1. Sc2SiGe in Amm2: PET-OMAD-S (machine-learned potential) average volume per atom 18 Å^3/atom
2. HgZnS2 in Pmn21: Stillinger-Weber (force field) (remark: without LO-TO splitting) highest optical phonon frequency at Γ 451 1/cm
3. TaZr3C2N2 in Cmmm: optB88-vdW average volume per atom 12 Å^3/atom
4. ZrNbB4 in Pmma, superlattice with 2/2 periodicity: TM density of states within about 0.4 eV of the Fermi energy 0.263 states/eV per atom
5. WOI4 in P-1: rVV10 average volume per atom 31 Å^3/atom
6. Al5As2Sb3 in I-4m2, (001) biaxial strain, ε = +1%: HSE calculated band-gap energy 1.4 eV
7. CdSn2Br6 in C2/m: rVV10 mean separation ⟨d⟩ between bromine and its 3 closest neighbors 2.998 angstrom
8. TiNb2Al9 in Fmmm: r²SCAN density of states within about 0.4 eV of the Fermi energy 0.266 states/eV per atom
9. PdAu3Zn4 in P4/mmm: GGA-PBEsol average volume per atom 15 Å^3/atom
10. Ca3Mg in Pm-3m: GGA-PBEsol length of lattice vector a 5.205 angstrom, mass per unit volume 1.702 g/cm3, mean nearest-neighbour (NN) spacing 3.681 angstrom
11. Y2InAl in Amm2: MS1 density of states within about 0.2 eV of the Fermi energy 0.828 states/eV per atom
12. CsCl-type RhGa: r2SCAN+SOC density of states within about 0.2 eV of the Fermi energy 0.391 states/eV per atom, average Fermi velocity 4.930 10⁵ m/s, unscreened plasma energy averaged over polarisation directions 5.254 eV, direction-averaged resistivity scaling figure of merit (ρ0λ) 14.38 10⁻¹⁶ Ω m²
13. MgTa2Zr in P4mm: r²SCAN calculated band-gap energy 0.0 eV
14. NbRuCu4 in F-43m: M06-SX calculated band-gap energy 0.0 eV
15. Zn6S4SeTe in P3m1: GGA-PBEsol (remark: without LO-TO splitting) highest optical phonon frequency at Γ 334 1/cm
16. HfZrS3Te in P3m1: rVV10 B0 35 GPa
17. Cd2Zn3S4Te in R3m, on the lattice of Mg2Zn3S4Te: GGA-PBEsol calculated band-gap energy 0.0 eV
18. CuAg in P-3m1: GGA-PBEsol elastic constant C33 214.5 GPa, elastic constant C44 33.80 GPa, unscreened plasma energy averaged over polarisation directions 8.585 eV, bare in-plane plasma frequency ωp,ab 8.555 eV, ħω_p,c 8.646 eV, direction-averaged resistivity scaling figure of merit (ρ0λ) 7.855 10⁻¹⁶ Ω m²
19. LaAu5 in P6/mmm: optB88-vdW density of states within about 0.2 eV of the Fermi energy 0.539 states/eV per atom
20. Hf2TiSe6 in R-3, (0001) biaxial strain, ε = +3%: HSE06+D3(BJ) average volume per atom 24 Å^3/atom
21. Ru2GaAl in Fm-3m, on the lattice of Co2GaAl: HISS calculated band-gap energy 0.0 eV
22. ScInN2 in P4/nmm: DFT-LDA hole effective mass (harmonic mean over directions) 0.495 m₀
23. LaMo2Si2C in P4/mmm, +2.4% strain applied along the [110] axis: HSE calculated band-gap energy 0.0 eV
24. Na2PbSnCl6 in R3, -1% strain applied along the [0001] axis: PBE0 calculated lowest direct bandgap 5.070 eV
25. Au7Rh in Fm-3m: r²SCAN density of states within about 0.2 eV of the Fermi energy 0.521 states/eV per atom
26. ZrNi4Sn in F-43m: HSE heat of formation -0.3 eV atom⁻¹
27. PN2F5 in P1: rVV10 B0 7 GPa
28. Ga2AlBi3 in Pmm2: PET-OMAD-S (machine-learned potential) VRH shear modulus G 18.06 GPa, modulus of elasticity (Hill average) 47.14 GPa, VRH Poisson's ratio 0.305, longitudinal sound speed in the polycrystalline material 3.055 km/s, transverse elastic wave velocity in the polycrystal 1.618 km/s, Debye temperature (elastic) 169.9 K
29. Au2Se in P-3m1: rSCAN density of states within about 0.2 eV of the Fermi energy 0.517 states/eV per atom, average Fermi velocity 8.798 10⁵ m/s
30. palladium ditelluride (PdTe2) in Pnnm: HSE (remark: doubtful: it relaxed to a cell whose proportions differ from the given one's by over 8%) average volume per atom 26 Å^3/atom [experiment: PdTe2 (P-3m1): volume 23.90 Å³/atom (113 K, diffraction)]
31. Mo2PdTe3Se3 in R3: r2SCAN+rVV10 mass per unit volume 6.878 g/cm3, mean nearest-neighbour (NN) spacing 2.581 angstrom, length of lattice vector a 6.434 angstrom, c 18.55 angstrom, Mo-site bond length averaged over the 6 nearest neighbours 2.677 angstrom
32. CdSe in P42/mnm, +1.2% shear strain between [110] and [001]: MACE-MPA-0 (machine-learned potential) E_strained − E_unstrained 0.156 meV per atom, shearing stress (τ) 0.131 GPa